Benchmark for Rb2NbCl6 (Fm-3m)

Formation energy. Experiment gives -1619 kJ/mol, or -1.864 eV/atom (formation enthalpy). Calculations give -1.907 eV/atom with r²SCAN, -1.915 eV/atom with PET-MAD-S 1.6 (machine-learned potential), -1.759 eV/atom with MACE-MPA-0 (machine-learned potential), -1.909 eV/atom with r2SCAN+SOC, -1.854 eV/atom with LDA, -1.892 eV/atom with rSCAN, -1.674 eV/atom with PET-OMAD-S (machine-learned potential), -1.68 eV/atom with PBEsol, -1.788 eV/atom with BEEF-vdW, -1.782 eV/atom with AM05 and -2.007 eV/atom with r2SCAN+rVV10.

Lattice constant a. Measurements give 10.046 Å (K2PtCl6 type) and 10.074 Å (300 K, powder X-ray diffraction). Calculations give 9.933 Å with PBEsol and 10.07 Å with r²SCAN.